Simulation summary

[rVV10] ordered Al0.25Ga0.75Te0.25Se0.5S0.25 (Pm, no. 6): mean atomic volume = 26.7 A^3/atom
[MACE-MPA-0 (machine-learned potential)] ordered AgAlS1.5Te0.5 (C2, no. 5): mean atomic volume = 24.0 A^3/atom
[HSE06] B20 RuGe (P213): mean atomic volume = 14.1 A^3/atom
[PBEsol] LaScAu2O6 (P2/m): mean atomic volume = 14.2 A^3/atom
[Stillinger-Weber (force field)] CdHg3Zn2S6 (P3m1): mean atomic volume = 23.2 A^3/atom
[AM05] ZrNbRu2 (Fm-3m, no. 225): mean atomic volume = 16.1 A^3/atom
[HSE06] RbScF2BrCl (I4/mmm, no. 139): mean atomic volume = 24.5 A^3/atom
[MACE-MPA-0 (machine-learned potential)] InGa3NSb3 (Cm, no. 8): mean atomic volume = 23.9 A^3/atom
[r2SCAN+rVV10] SrGe2Br6 (C2/m, no. 12): mean atomic volume = 31.7 A^3/atom
[vdW-DF3-opt2] YHgGa2Al (F222): mean atomic volume = 20.0 A^3/atom
[r2SCAN] Cu3As (tricopper arsenide) (Pm-3m, no. 221): mean atomic volume = 23.2 A^3/atom [expt.: Cu3As (P-3c1): volume = 13.48 Å³/atom (diffraction)]
[HSE06] CaMg2Pt2 (I4/mmm, no. 139): mean atomic volume = 20.7 A^3/atom
[SOGGA] VNbMoP3 (R3), -1.6% biaxial strain in the (0001) plane: mean atomic volume = 13.8 A^3/atom
[PBEsol] Ni2CoGa (F-43m, no. 216): mean atomic volume = 11.0 A^3/atom
[PBEsol] Zn2In (Cmcm, no. 63) (remark: doubtful): mean atomic volume = 17.9 A^3/atom
[PBEsol] Ga6AsSb5 (Pmm2, no. 25): mean atomic volume = 27.5 A^3/atom